First-principles data

AgIn (P-6m2), +4.5% biaxial strain in the (0001) plane, other dimensions held by PBEsol → lowest optical phonon at the zone centre (negative if imaginary) 65.69 cm⁻¹
WMoN2 (#9), ε_biax = +0.5% in the (010) plane by PBEsol → volume 10.0 Å³/atom
W2MoSi6 (#12), ε_biax = +1.5% in the (001) plane by revPBE → density of states within about 0.2 eV of the Fermi level 0.095 states/eV per atom
Mg2Si (#225) by r²SCAN+D3(BJ) → energy of formation -0.20 eV/atom; vs observed: formation enthalpy -0.2197 eV/atom (cubic)
alpha-GeTe by PET-OMat-S (machine-learned potential) → volume 28.3 Å³/atom; vs observed: GeTe (Fm-3m): volume 27.16 Å³/atom (diffraction)
ZrCl4 (#13), ε_biax = +0.75% in the (010) plane by PBE+D3(BJ) → calculated smallest direct gap 3.608 eV
tetragonal perovskite SrRuO3 (#140), [110] axis strained uniaxially by +1% by PBE → density of states within about 0.2 eV of the Fermi level 0.447 states/eV per atom, spin polarisation near the Fermi level -35.62 %, largest spin moment on one atom 1.310 μB, energy relative to the unstrained cell 0.830 meV/atom, uniaxial stress, positive in tension 2.257 GPa; vs observed: SrRuO3 (Pnma): ordered moment 1.4 μB (for Ru, at a low temperature, by neutron diffraction, on a powder)
TaNbAsP (#44) by LAK → density of states within about 0.2 eV of the Fermi level 0.150 states/eV per atom
Pb2SnS2Te (#71), ε_biax = -3% in the (001) plane by mBJ (remark: doubtful: the gap is so narrow that the bands may be crossed or inverted) → calculated band gap 0.13 eV
WMoSTe3 (#156) by PET-OMat-S (machine-learned potential) (remark: doubtful: it includes the strain energy of another functional's geometry) → energy of formation -0.31 eV/atom
LaYSc2O6 (#6) by SevenNet-l3i5 (machine-learned potential) (remark: without LO-TO splitting) → top optical phonon 649 cm-1
HfSnO4 (#11), ordered P21/m structure with 60% unlike-atom pairs by PBE (remark: doubtful: it includes the strain energy of another functional's geometry) → energy relative to the P21/m order with 40% unlike pairs 9.188 meV/atom
WMn (Cmmm), +3.38% shear strain between [100] and [001] by MACE-MPA-0 (machine-learned potential) → energy relative to the unstrained cell 5.818 meV/atom, shear stress 3.961 GPa
GeSnS2 (#99) by rev-vdW-DF2 → volume 23.2 Å³/atom
K2CoPtF6 (P4/mmm) by LDA (remark: doubtful: a missing or small moment may come from starting with too little spin, or none) → density of states within about 0.2 eV of the Fermi level 0.727 states/eV per atom, spin polarisation near the Fermi level -74.05 %
Al4P3As (Amm2) by LDA → hole mass (harmonic mean over directions) 0.317 m_e
CuH (#186) by PBEsol (remark: without LO-TO splitting) → top optical phonon 1195 cm-1
ZnO by PBEsol → shear modulus (Hill average) 40.06 GPa, Young's modulus (Hill average) 110.1 GPa, elastic constant C11 201.8 GPa, elastic constant C12 124.2 GPa, elastic constant C13 109.7 GPa; vs observed: shear modulus 45.6 GPa (ceramic, pore-free), Young's modulus 127 GPa (ceramic, 298 K, extrapolated to zero porosity), C11 210 GPa (single crystal), C12 121 GPa (wurtzite), C13 105.1 GPa (single crystal)
KCuH3 (#221) by r2SCAN (remark: doubtful) → density of states within about 0.2 eV of the Fermi level 0.140 states/eV per atom
beta-BiI (#12) by r²SCAN+D3(BJ) → mean electron mass 0.20 m_e; vs observed: electron mass 0.15 m_e (2.6e+18 carriers per cm³, in the basal plane, Shubnikov-de Haas cyclotron mass)
K2BaV4O12 (I-4) by PBE+U → net moment 0.00 μB/atom
zinc-blende BeSe (F-43m) by GFN1-xTB (tight binding) → volume 17.0 Å³/atom
InAlAsBi (P3m1) by PBE → density 5.678 g/cm³, mean distance to the nearest neighbour 2.681 Å, lattice constant a 4.406 Å, lattice constant c 7.404 Å, mean distance from the Bi site to its 4 nearest neighbours 2.833 Å
PbSbAsO6 (P312) by HSE06@PBE → calculated band gap 3.12 eV
ZrSi2O6 (#21) by HSE06@PBE → calculated smallest direct gap 7.017 eV
YSc2Al3N6 (#8) by PBEsol → static permittivity 11.6
BiSb3Te6, 2D sheet, biaxial strain ε_∥ = +3% by PBE → ionization energy 5.27 eV
SnReS4 (#187) by rVV10 → volume 20.8 Å³/atom
HfZr2N3 (P21/m) by MACE-MPA-0 (machine-learned potential) → energy of formation -1.78 eV/atom
GaNbO4 (Pmc21) by HSE06@PBE → calculated smallest direct gap 4.364 eV
CuCl2 (#225) by LDA → energy of formation -0.30 eV/atom; vs observed: CuCl2 (C2/m): formation enthalpy -220.1 kJ/mol (298 K)
Ti2N2O (#36), [001] axis strained uniaxially by -2% by PBE → lattice constant a 10.14 Å, lattice constant b 6.096 Å, lattice constant c 5.354 Å, density 2.805 g/cm³, mean distance to the nearest neighbour 1.857 Å, shortest distance from N to its first shell of neighbours 1.905 Å